Computed values

Crystal  Functional  Cell volume per atom [A^3/atom]  lab value
tetragonal indium monotelluride  PBEsol  30.5  InTe (Fm-3m): volume = 29.22 Å³/atom (diffraction)